GeNb3S6 (P63/mcm): calculated and measured properties

Volume. Experiment gives 19.47 Å³/atom (diffraction). Calculations give 20.07 Å³/atom with PBE, 19.48 Å³/atom with r2SCAN+rVV10 and 19.82 Å³/atom with r²SCAN.